Simulation summary

At the PBEsol level, the (001) surface of BaPdSn (P213) (10.6 Å film) shows a theoretical band gap of 0.00 eV.
At the HISS level, a (100) slab of Al2MnWO8 (No. 65) (9.3 Å film) (remark: doubtful: the result may owe much to the strain of another method's geometry) shows a theoretical band gap of 0.51 eV.
According to HSE06+D3(BJ), Ga4Al2In2TeSe3S4 (No. 8) has a theoretical band gap of 1.61 eV.
At the optB88-vdW level, SrCaMg4Al4N8 (P1) shows a theoretical band gap of 2.56 eV.
According to HSE06, PtTeCl2 (No. 2) has a theoretical band gap of 1.84 eV.
At the DD-RSH-CAM level, cubic BaSnO3 (Pm-3m) shows a theoretical band gap of 3.95 eV. In the lab, it shows a band gap of 3.1 eV (perovskite).
At the HSE06 level, CaPdAlSi2 (No. 119) shows a theoretical band gap of 0.00 eV.
According to PBEsol, the (100) surface of MgYAl4 (Immm) (11.2 Å film) has a theoretical band gap of 0.00 eV.
At the HSE06 level, a (001) film of PdAu2Cu2Zn2 (about 12 Å thick (on the ordered crystal's own axes)) shows a theoretical band gap of 0.00 eV.
At the r2SCAN+SOC level, a (10-11) slab of hexagonal HfB2 (19.2 Å film) shows a theoretical band gap of 0.00 eV. As measured, bulk HfB2 (P6/mmm) has a band gap of 0 eV (a metal, no gap).
According to HISS, the (100) surface of V3C (Pmmn) (4.1 Å film) has a theoretical band gap of 0.00 eV.
According to HSE06+D3(BJ), TaSnSe4 (No. 12) has a theoretical band gap of 0.00 eV.
According to PBEsol+U, ZnTa2O6 (C2/m) has a theoretical band gap of 3.91 eV. As measured, ZnTa2O6 (Pbcn) has a band gap of 4.36 eV.
At the optB86b-vdW level, Sn2Ge3C (No. 8) shows a theoretical band gap of 0.00 eV.
At the HSE06 level, a (110) slab of Te (No. 221) (11.1 Å film) shows a theoretical band gap of 0.00 eV. In experiments on bulk Te (P3221), the band gap is 0.33 eV.
At the optB88-vdW level, a (11-20) slab of La2AsTe (No. 166) (11.0 Å film) shows a theoretical band gap of 0.00 eV.
At the HISS level, the (101) surface of CaPd4In2 (I4/mcm) (11.6 Å film) shows a theoretical band gap of 0.00 eV.
At the HSE06 level, Co2BiO6 (No. 162) shows a theoretical band gap of 0.00 eV.
According to HSE06, a (110) slab of TaRh2Ga (No. 123) (8.1 Å film) has a theoretical band gap of 0.00 eV.
According to r2SCAN+rVV10, Zr4N5 (No. 12) has a theoretical band gap of 0.00 eV.
According to sX-LDA, a (100) slab of RbAuSeS2 (No. 15) (12.1 Å film) (remark: doubtful: the cells may differ in a second way, such as a distortion that only some of them made, so their differences needn't come from the stated change) has a theoretical band gap of 2.21 eV.
According to PBEsol, Hf2TiRu6Fe3C3 (No. 12) has a theoretical band gap of 0.00 eV.
At the HSE06 level, CsVI3 (No. 194) (remark: not the ground state) shows a theoretical band gap of 3.41 eV.
According to HSE06, a (11-20) slab of Ti3Ru4Zn (No. 166) (4.3 Å film) has a theoretical band gap of 0.00 eV.
According to HSE06, a (001)-oriented slab of SrPd5Bi2 (about 12 Å thick (on the ordered crystal's own axes)) has a theoretical band gap of 0.00 eV.
According to HSE06, the (11-20) surface of CsZnAs (P-6m2) (10.6 Å film) has a theoretical band gap of 1.64 eV.
According to TM, a (10-10) slab of Sr2RhGa6 (No. 164) (20.8 Å film) has a theoretical band gap of 0.00 eV.
At the HSE06+D3(BJ) level, AlGa2Se3 (No. 2) shows a theoretical band gap of 1.79 eV.
At the HSE06 level, a (001)-oriented slab of Ca3InGa (about 8 Å thick ({110} on the underlying tetragonal axes), with Li for the outermost Ca) shows a theoretical band gap of 0.00 eV.
At the HSE06 level, Sr2Te3Se3 (No. 8) shows a theoretical band gap of 1.63 eV.
According to r²SCAN, RuCoNi2Al4 (Pmm2) has a theoretical band gap of 0.00 eV.
At the HISS level, a (111) slab of Sc6In2N (No. 225) (15.4 Å film) shows a theoretical band gap of 0.00 eV.